## FeNbO₄ [P4̄2₁m, #113]
r2SCAN+U results
remark: without LO-TO splitting
top optical phonon: 828 cm-1
experiment: FeNbO4 (monoclinic, ordered wolframite type, P2/c): highest zone-centre phonon = 818 cm⁻¹ (powder, Raman)

## Y2BeO4 [Pnma]
r2SCAN results
remark: without LO-TO splitting
top optical phonon: 1083 cm-1